Task: estimate the r2SCAN result for AlBSb2 (space group P-4m2).
Answer: theoretical VBM–CBM gap 0.41 eV

Q: What does HSE12 give for BPt2 (space group Pnnm)?
A: The theoretical VBM–CBM gap is 0.00 eV.

Task: estimate the r2SCAN+SOC result for AgBaGaZn2 (space group Imm2) (under an applied pressure of 4 GPa).
Answer: theoretical VBM–CBM gap 0.00 eV

Q: What does DD-r2SCANH give for CdN6 (space group C2) (under an applied pressure of 15 GPa)?
A: The theoretical VBM–CBM gap is 3.45 eV.

Task: estimate the HISS+SOC result for fluorite-type PtSn2.
Answer: theoretical VBM–CBM gap 0.00 eV

Task: estimate the evGW0@r2SCAN result for B2NP (space group P-4m2) (-3% biaxial strain parallel to (110)).
Answer: theoretical VBM–CBM gap 2.03 eV

Task: estimate the PBEsol result for Ga2MgS3Te (space group P1).
Answer: theoretical VBM–CBM gap 2.12 eV

Q: What does r2SCAN give for AuBa2In3 (space group Cm)?
A: The theoretical VBM–CBM gap is 0.00 eV.

Q: What does PBEsol0 give for PbTe (space group P63/mmc) (+1.6% strain applied along the [11-20] axis)?
A: The theoretical VBM–CBM gap is 0.85 eV.
As measured, unstrained PbTe (phase not stated) has a band gap of 0.31 eV (298 K, direct, at L point).

Task: estimate the vdW-DF-cx result for CoNa2O2 (space group R-3m).
Answer: theoretical VBM–CBM gap 0.00 eV

Task: estimate the OFR2 result for CdHg2SeTe2 (space group Imm2) (under an applied pressure of 3 GPa).
Answer: theoretical VBM–CBM gap 0.00 eV

Task: estimate the HSE12 result for Zr3SiS (space group Cmcm).
Answer: theoretical VBM–CBM gap 0.00 eV

Task: estimate the TASK result for Cd6SSe2Te3 (space group P3m1).
Answer: theoretical VBM–CBM gap 1.38 eV

Task: estimate the HSE06 result for As4Th3 (space group R-3m).
Answer: theoretical VBM–CBM gap 0.00 eV
In experiments on As4Th3 (I-43d), the band gap is 0.39 eV (experimental value quoted from Schoenes et al.).

Task: estimate the PBEsol+SOC result for Cu2FePd (space group P4mm) (+2% strain applied along the [100] axis).
Answer: theoretical VBM–CBM gap 0.00 eV

Task: estimate the r2SCAN+rVV10 result for Al2CNSc6 (space group Fm-3m) (-2.4% strain applied along the [111] axis).
Answer: theoretical VBM–CBM gap 0.00 eV

Task: estimate the TASK result for FrNbS4Tl2 (space group I-42m) (-1.6% strain applied along the [110] axis).
Answer: theoretical VBM–CBM gap 3.35 eV

Q: What does HISS give for Ag2SeTe2 (space group C2/m) (shear strain of +3.6% between the [100] and [010] directions)?
A: The theoretical VBM–CBM gap is 0.00 eV.

Task: estimate the BEEF-vdW result for two-layer pseudowollastonite (CaO3Si) (space group C2/c).
Answer: theoretical VBM–CBM gap 5.10 eV

Task: estimate the HSE06 result for Mg2ScY3 (space group P4/mmm) (-3% strain applied along the [100] axis).
Answer: theoretical VBM–CBM gap 0.00 eV

Q: What does SCAN+rVV10 give for LiSe2Ta (space group P-6m2)?
A: The theoretical VBM–CBM gap is 0.70 eV.

Q: What does rVV10 give for ILi (space group P-3m1)?
A: The theoretical VBM–CBM gap is 3.75 eV.
As measured, ILi (Fm-3m) has a band gap of 5.9 eV.

Q: What does HSE06 give for F4NaSc (space group P4/mmm)?
A: The theoretical VBM–CBM gap is 7.72 eV.

Task: estimate the HSE06 result for Ga4AlBN6 (space group R3) (-1% uniaxial strain along [0001]).
Answer: theoretical VBM–CBM gap 4.17 eV